DFT results

tetragonal ordered Ba0.5Sr0.5Te (P4/mmm)
functional: r2SCAN meta-GGA
Hill shear modulus: 19.76 GPa
Hill-averaged Young's modulus: 49.31 GPa
elastic stiffness constant C11: 57.39 GPa
elastic stiffness constant C12: 30.04 GPa
elastic stiffness constant C13: 10.27 GPa

cubic Cu4In4La3 (I-43m)
functional: PET-OMat-S (machine-learned potential)
Hill shear modulus: 23.57 GPa
Hill-averaged Young's modulus: 63.20 GPa
elastic stiffness constant C11: 87.61 GPa
elastic stiffness constant C12: 55.34 GPa
elastic stiffness constant C44: 30.39 GPa
Hill-averaged Poisson ratio: 0.341

BaZn2Si (R3m)
functional: PET-OMat-S (machine-learned potential)
Hill shear modulus: 22.24 GPa
Hill-averaged Young's modulus: 56.40 GPa
elastic stiffness constant C11: 73.07 GPa
elastic stiffness constant C12: 26.08 GPa
elastic stiffness constant C13: 27.88 GPa
elastic stiffness constant C33: 57.15 GPa

tetragonal CoPdSi (P4/nmm)
functional: SevenNet-0 (machine-learned potential)
Hill shear modulus: 40.52 GPa
Hill-averaged Young's modulus: 113.2 GPa
elastic stiffness constant C11: 211.3 GPa
elastic stiffness constant C12: 166.0 GPa
elastic stiffness constant C13: 149.1 GPa
elastic stiffness constant C33: 315.1 GPa

orthorhombic Mo3Pt5 (Pbam)
functional: SevenNet-0 (machine-learned potential)
Hill shear modulus: 59.36 GPa
Hill-averaged Young's modulus: 165.0 GPa
energy relative to the P4/mmm phase: 53.69 meV atom⁻¹
Hill-averaged Poisson ratio: 0.390
polycrystalline longitudinal sound velocity: 4.420 km/s
polycrystalline transverse sound velocity: 1.878 km/s

HfNiSn half-Heusler
functional: SevenNet-0 (machine-learned potential)
Hill shear modulus: 32.00 GPa
Hill-averaged Young's modulus: 88.49 GPa
elastic stiffness constant C11: 178.6 GPa
elastic stiffness constant C12: 99.34 GPa
elastic stiffness constant C44: 27.74 GPa
Hill-averaged Poisson ratio: 0.383
measured: shear modulus 65.9 GPa (half-Heusler, isotropic polycrystal, printed as c44, RUS), Young's modulus 161.1 GPa (half-Heusler, polycrystal, RUS), Poisson's ratio 0.223 (half-Heusler, polycrystal, hot-pressed)

tetragonal V2W5 (I4/mmm)
functional: PET-OMat-S (machine-learned potential)
Hill shear modulus: 98.64 GPa
Hill-averaged Young's modulus: 262.6 GPa
elastic stiffness constant C11: 422.7 GPa
elastic stiffness constant C12: 176.7 GPa
elastic stiffness constant C13: 177.0 GPa
elastic stiffness constant C33: 424.4 GPa

CoPt3 (Pm-3m)
functional: EAM (force field)
Hill shear modulus: 80.78 GPa
Hill-averaged Young's modulus: 221.3 GPa
elastic stiffness constant C11: 356.6 GPa
elastic stiffness constant C12: 246.0 GPa
elastic stiffness constant C44: 104.1 GPa
Hill-averaged Poisson ratio: 0.370
measured: C11 297 GPa (L12 ordered (Cu3Au type), single crystal, 300 K, inelastic neutron scattering), C44 102 GPa (L12 ordered (Cu3Au type), single crystal, 300 K, inelastic neutron scattering)

YbRuS3 (Pnma)
functional: DFT (PBEsol)
Hill shear modulus: 41.91 GPa
Hill-averaged Young's modulus: 110.3 GPa
Hill-averaged Poisson ratio: 0.316
polycrystalline longitudinal sound velocity: 4.665 km/s
polycrystalline transverse sound velocity: 2.421 km/s
Θ_D (elastic): 312.5 K

tetragonal KLuTe4 (P4/nbm)
functional: r2SCAN meta-GGA
Hill shear modulus: 18.31 GPa
Hill-averaged Young's modulus: 45.62 GPa
elastic stiffness constant C11: 66.60 GPa
elastic stiffness constant C12: 44.90 GPa
elastic stiffness constant C13: 9.59 GPa

tetragonal Mn5P3 (I4/mcm)
functional: MACE-MPA-0 (machine-learned potential)
Hill shear modulus: 61.30 GPa
Hill-averaged Young's modulus: 159.1 GPa
elastic stiffness constant C11: 212.4 GPa
elastic stiffness constant C12: 85.46 GPa
elastic stiffness constant C13: 113.2 GPa
elastic stiffness constant C33: 143.0 GPa

trigonal ordered CdS0.5Se0.5 (P3m1)
functional: Stillinger-Weber (force field)
Hill shear modulus: 35.97 GPa
Hill-averaged Young's modulus: 89.22 GPa
elastic stiffness constant C11: 107.2 GPa
elastic stiffness constant C12: 34.42 GPa
elastic stiffness constant C13: 30.07 GPa
elastic stiffness constant C33: 111.5 GPa

tetragonal Pt6ScZn (P4/mmm)
functional: SevenNet-l3i5 (machine-learned potential)
Hill shear modulus: 64.95 GPa
Hill-averaged Young's modulus: 176.1 GPa
elastic stiffness constant C11: 265.6 GPa
elastic stiffness constant C12: 173.5 GPa
elastic stiffness constant C13: 170.5 GPa
elastic stiffness constant C33: 267.5 GPa

triclinic Li4MnO12P3V (P1)
functional: PET-OMat-S (machine-learned potential)
Hill shear modulus: 39.85 GPa
Hill-averaged Young's modulus: 102.7 GPa
Hill-averaged Poisson ratio: 0.289
polycrystalline longitudinal sound velocity: 6.862 km/s
polycrystalline transverse sound velocity: 3.740 km/s
Θ_D (elastic): 548.4 K

tetragonal Lu2Pd3Si4Zn (P-4m2)
functional: r2SCAN meta-GGA
Hill shear modulus: 46.96 GPa
Hill-averaged Young's modulus: 126.4 GPa
elastic stiffness constant C11: 194.4 GPa
elastic stiffness constant C12: 83.54 GPa
elastic stiffness constant C13: 123.1 GPa
elastic stiffness constant C33: 187.3 GPa

Li5PTe (P4/mmm)
functional: PET-OMat-S (machine-learned potential)
Hill shear modulus: 28.59 GPa
Hill-averaged Young's modulus: 66.80 GPa
elastic stiffness constant C11: 83.90 GPa
elastic stiffness constant C12: -6.85 GPa
elastic stiffness constant C13: 23.84 GPa
elastic stiffness constant C33: 52.49 GPa

cubic Ba2IrNbO6 (Fm-3m)
functional: DFT (PBEsol)
Hill shear modulus: 91.14 GPa
Hill-averaged Young's modulus: 236.0 GPa
elastic stiffness constant C11: 358.1 GPa
elastic stiffness constant C12: 108.2 GPa
elastic stiffness constant C44: 73.64 GPa

cubic AuCu4Hf (F-43m)
functional: PET-MAD-S 1.6 (machine-learned potential)
Hill shear modulus: 76.70 GPa
Hill-averaged Young's modulus: 196.5 GPa
elastic stiffness constant C11: 234.7 GPa
elastic stiffness constant C12: 106.8 GPa
elastic stiffness constant C44: 86.64 GPa
Hill-averaged Poisson ratio: 0.281

PbHg2ZnSe4 (Pm)
functional: SevenNet-l3i5 (machine-learned potential)
Hill shear modulus: 6.88 GPa
Hill-averaged Young's modulus: 19.45 GPa
Hill-averaged Poisson ratio: 0.414
polycrystalline longitudinal sound velocity: 2.658 km/s
polycrystalline transverse sound velocity: 1.017 km/s
Θ_D (elastic): 109.4 K

cubic F6LiNRb2 (Fm-3m)
functional: DFT-LDA
Hill shear modulus: 28.20 GPa
Hill-averaged Young's modulus: 73.55 GPa
elastic stiffness constant C11: 81.11 GPa
elastic stiffness constant C12: 53.39 GPa
elastic stiffness constant C44: 45.20 GPa

rhombohedral IrLa6O12 (R-3)
functional: SevenNet-l3i5+D3(BJ) (machine-learned potential)
Hill shear modulus: 44.73 GPa
Hill-averaged Young's modulus: 119.4 GPa
elastic stiffness constant C11: 177.6 GPa
elastic stiffness constant C12: 95.58 GPa
elastic stiffness constant C13: 84.21 GPa
elastic stiffness constant C33: 198.7 GPa

rhombohedral CuPtSrZn (R3m)
functional: PET-OMat-S (machine-learned potential)
Hill shear modulus: 23.09 GPa
Hill-averaged Young's modulus: 60.29 GPa
elastic stiffness constant C11: 122.3 GPa
elastic stiffness constant C12: 60.08 GPa
elastic stiffness constant C13: 15.24 GPa
elastic stiffness constant C33: 72.90 GPa

MoAu3Ni (C2/c)
functional: EAM (force field)
Hill shear modulus: 26.70 GPa
Hill-averaged Young's modulus: 75.67 GPa
Hill-averaged Poisson ratio: 0.417
polycrystalline longitudinal sound velocity: 3.479 km/s
polycrystalline transverse sound velocity: 1.314 km/s
Θ_D (elastic): 176.1 K

orthorhombic Cu2GeTe3 (Imm2), at 2 GPa
functional: PET-OMat-S (machine-learned potential)
Hill shear modulus: 18.98 GPa
Hill-averaged Young's modulus: 51.37 GPa
Hill-averaged Poisson ratio: 0.353
polycrystalline longitudinal sound velocity: 3.709 km/s
polycrystalline transverse sound velocity: 1.768 km/s
Θ_D (elastic): 198.4 K

CrFeSi2 (Fm-3m)
functional: PET-OMat-S (machine-learned potential)
Hill shear modulus: 50.72 GPa
Hill-averaged Young's modulus: 139.5 GPa
elastic stiffness constant C11: 247.5 GPa
elastic stiffness constant C12: 154.7 GPa
elastic stiffness constant C44: 53.82 GPa
Hill-averaged Poisson ratio: 0.375

orthorhombic Ag2Al2NiRhTi2 (Fmm2)
functional: PET-OMat-S (machine-learned potential)
Hill shear modulus: 29.33 GPa
Hill-averaged Young's modulus: 81.60 GPa
highest Gamma-point phonon wavenumber of the calculated cell: 309.8 1/cm
total-energy difference E − E(ordered P-4m2): 53.26 meV atom⁻¹
Hill-averaged Poisson ratio: 0.391
polycrystalline longitudinal sound velocity: 4.797 km/s

tetragonal AgAlO4Si (I-4)
functional: SevenNet-0+D3(BJ) (machine-learned potential)
Hill shear modulus: 28.32 GPa
Hill-averaged Young's modulus: 75.74 GPa
elastic stiffness constant C11: 118.5 GPa
elastic stiffness constant C12: 50.28 GPa
elastic stiffness constant C13: 64.77 GPa
elastic stiffness constant C33: 100.6 GPa

Pt6InAl (P4/mmm)
functional: PET-OMat-S (machine-learned potential)
Hill shear modulus: 64.85 GPa
Hill-averaged Young's modulus: 175.2 GPa
elastic stiffness constant C11: 253.7 GPa
elastic stiffness constant C12: 166.2 GPa
elastic stiffness constant C13: 164.9 GPa
elastic stiffness constant C33: 258.0 GPa

tetragonal Ir2Sc3Zn (P4/mmm), on the lattice of Sc3Co2Zn
functional: PET-OMat-S (machine-learned potential)
Hill shear modulus: 75.41 GPa
Hill-averaged Young's modulus: 195.2 GPa
elastic stiffness constant C11: 234.8 GPa
elastic stiffness constant C12: 132.8 GPa
elastic stiffness constant C13: 116.8 GPa
elastic stiffness constant C33: 221.6 GPa

MgRh5P (P4/mmm)
functional: SevenNet-l3i5 (machine-learned potential)
Hill shear modulus: 60.52 GPa
Hill-averaged Young's modulus: 164.5 GPa
elastic stiffness constant C11: 269.0 GPa
elastic stiffness constant C12: 189.8 GPa
elastic stiffness constant C13: 146.4 GPa
elastic stiffness constant C33: 257.1 GPa

monoclinic AsS4Sc4 (C2/m)
functional: PET-OMAD-S (machine-learned potential)
Hill shear modulus: 45.36 GPa
Hill-averaged Young's modulus: 111.4 GPa
Hill-averaged Poisson ratio: 0.228
polycrystalline longitudinal sound velocity: 5.997 km/s
polycrystalline transverse sound velocity: 3.560 km/s
Θ_D (elastic): 434.2 K

monoclinic H2ILi (P21/m)
functional: rev-vdW-DF2
Hill shear modulus: 4.66 GPa
Hill-averaged Young's modulus: 11.69 GPa
Hill-averaged Poisson ratio: 0.253